Computed values

MS0 gives Cu (space group Fm-3m) an average volume per atom of 11 Å³/atom. In the lab, it shows a volume of 11.58 Å³/atom (diffraction). vdW-DF3-opt2 predicts that Rb2CdF2Cl2 (space group I4/mmm) (under 3 GPa) has an average volume per atom of 22 Å³/atom. BLYP predicts that Ag3Au3TaNbS8 (space group C222) has an average volume per atom of 31 Å³/atom. PBEsol predicts that SrCu2O3 (space group Cmmm) has an average volume per atom of 13 Å³/atom. LDA gives NaHS (space group I4/m) (+2.4% biaxial strain in the (001) plane) an average volume per atom of 16 Å³/atom. LDA gives TiSn3Te4S4 (space group P2/m) an average volume per atom of 25 Å³/atom. HSE06 gives PbO2 (space group Fm-3m) an average volume per atom of 12 Å³/atom. Experimentally, PbO2 (P42/mnm) has a volume of 13.88 Å³/atom (diffraction). vdW-DF-cx gives tungsten(III) oxide (W2O3) (space group P6_3/mmc) an average volume per atom of 11 Å³/atom. r²SCAN gives Zn2ScSn (space group P4/mmm) an average volume per atom of 18 Å³/atom. PBEsol+D3 predicts that Ba2LaAsO6 (space group C2/m) has an average volume per atom of 15 Å³/atom. HSE06 predicts that MgYAu2 (space group Fm-3m) has an average volume per atom of 21 Å³/atom. PBEsol gives Sc2InAlN4 (space group R-3m) an average volume per atom of 11 Å³/atom. HSE06 gives NbCr2C2N (space group Amm2) an average volume per atom of 9 Å³/atom. PET-OMat-S (machine-learned potential) predicts that PtPdZn (space group I4mm) has an average volume per atom of 15 Å³/atom. r2SCAN+rVV10+SOC gives LaLuY2O6 (space group Pm) (+0.5% uniaxial strain parallel to [100]) an average volume per atom of 14 Å³/atom. PBEsol gives AgCuAl2 (space group R3m) an average volume per atom of 15 Å³/atom. PET-OMAD-S (machine-learned potential) predicts that LiTl (space group Pm-3m) has an average volume per atom of 20 Å³/atom. As measured, LiTl (Pm-3m) has a volume of 20.27 Å³/atom (diffraction). r2SCAN+rVV10 gives MnPtO4 (space group P-1) an average volume per atom of 11 Å³/atom. HSE06 gives Li2InGaSe4 (space group I-4) (under 4.5 GPa) an average volume per atom of 22 Å³/atom. r²SCAN gives Li2MgBr4 (space group Cmmm) an average volume per atom of 24 Å³/atom. mBEEF predicts that SrCuH3 (space group Cmc2_1) (under 5 GPa) has an average volume per atom of 12 Å³/atom. MACE-MPA-0 (machine-learned potential) predicts that Nb5Ga (space group P2/m) (+1.5% uniaxial strain along [100]) has an average volume per atom of 18 Å³/atom. LDA predicts that RbKS5 (space group Cm) (under 4.5 GPa) has an average volume per atom of 22 Å³/atom. PET-OMat-S+D3(BJ) (machine-learned potential) gives diphosphorus trisulfide (P2S3) (space group Pnma) an average volume per atom of 20 Å³/atom. PBEsol predicts that SnSiGe2 (space group R3m) (+3% biaxial strain in the (0001) plane) has an average volume per atom of 26 Å³/atom. HSE06+D3(BJ) gives As2OSeS (space group P1) (under biaxial strain of -0.8% in the (010) plane) an average volume per atom of 20 Å³/atom. mBEEF predicts that FrYSe2 (space group R-3m) (-1.6% uniaxial strain parallel to [11-20]) has an average volume per atom of 34 Å³/atom. Stillinger-Weber (force field) gives Hg4Zn4Se3S5 (space group P1) an average volume per atom of 24 Å³/atom. r2SCAN+rVV10 predicts that Ca2Ir3As (space group R-3m) has an average volume per atom of 17 Å³/atom. HSE06 gives Au4GeBi2S (space group I4/mmm) an average volume per atom of 21 Å³/atom. r²SCAN gives In3AlP2As2 (space group Cmm2) an average volume per atom of 26 Å³/atom. optB88-vdW predicts that SrPtBi2 (space group Cmmm) has an average volume per atom of 30 Å³/atom.